Within r2SCAN, Th2Mn2In [Cmmm] is found to have a bulk modulus of 63 GPa. Within r2SCAN, Sm2ScCoNiSi3 [Cmc21] is found to have a bulk modulus of 103 GPa. Cs3(TeO3)I [P3] was studied in r2SCAN, where its bulk modulus equals 7 GPa. Cr2WN3 [P63/mmc] was studied in r2SCAN, where its bulk modulus equals 270 GPa. Within r2SCAN, TaVFe4 [F-43m] is found to have a bulk modulus of 154 GPa. Within r2SCAN+rVV10, Ag22Cd14Zn8S9 [P-4m2] is found to have a bulk modulus of 86 GPa. Within r2SCAN+U, K₄AgCuGeF₁₂ [I4₁md] is found to have a bulk modulus of 32 GPa. Within r2SCAN+rVV10, MoGeSiP6 [P1] is found to have a bulk modulus of 126 GPa. Within r2SCAN, Fe₁₂ThO₂₀ [F23] is found to have a bulk modulus of 61 GPa. La₂CoZn₄ [P4/nmm] was studied in r2SCAN, where its bulk modulus equals 70 GPa. Within r2SCAN+U, SrFe₅OsO₁₁ [P3̄m1] is found to have a bulk modulus of 162 GPa. Within PBEsol, NbMnBe₂ [R3̄m] is found to have a bulk modulus of 164 GPa. Within r2SCAN, LiBO₂ [Pna2₁] is found to have a bulk modulus of 169 GPa. Within r2SCAN, HfTiMn₃Al [R3m] is found to have a bulk modulus of 79 GPa. Within r2SCAN+U, Fe₆In₇GaO₂₁ [P6₃/m] is found to have a bulk modulus of 189 GPa. Within r2SCAN, Ni₃AlSi₂ [P6/mmm] is found to have a bulk modulus of 176 GPa. Within r2SCAN+U, Be₂V(PO₄)₂ [P2₁/c] is found to have a bulk modulus of 107 GPa. Within r2SCAN, AlTe₂I [I2₁2₁2₁] is found to have a bulk modulus of 9 GPa. Within r2SCAN, NiTi4N3 [P63/mmc] is found to have a bulk modulus of 234 GPa. Fe₂(SO₄)₂(OH)₂·7H₂O [P1] was studied in r2SCAN+U+rVV10, where its bulk modulus equals 32 GPa. FeTa2WO6F6 [R-3] was studied in r2SCAN+U+rVV10, where its bulk modulus equals 26 GPa. LiMn₂N₃ [Cmc2₁] was studied in r2SCAN, where its bulk modulus equals 105 GPa. Within r2SCAN+rVV10, LiZnIn₃Bi₄ [P4̄2m] is found to have a bulk modulus of 39 GPa. RuSbO₄ [I4₁md] was studied in r2SCAN, where its bulk modulus equals 229 GPa. Within r2SCAN+rVV10, Ir₂Cu₂AgZn₄Al [R3̄m] is found to have a bulk modulus of 166 GPa. Within r2SCAN+U, BeCoAlO₄ [Pnma] is found to have a bulk modulus of 240 GPa. Within r2SCAN, Mn18Be8AlSi27 [P4mm] is found to have a bulk modulus of 217 GPa. Rh2VO6 [P42/mnm] was studied in r2SCAN, where its bulk modulus equals 259 GPa. Experimentally, InSe (R3m) has a bulk modulus of 34.6 GPa (the Reuss average, a lower bound, from the elastic constants). InSe [C2/m] was studied in r2SCAN+rVV10, where its bulk modulus equals 13 GPa. SrY2S4 [C2/m] was studied in r2SCAN, where its bulk modulus equals 48 GPa. YPd4Ga3 [P63/mmc] was studied in r2SCAN, where its bulk modulus equals 133 GPa. PdGeO4 [P21/c] was studied in r2SCAN, where its bulk modulus equals 223 GPa.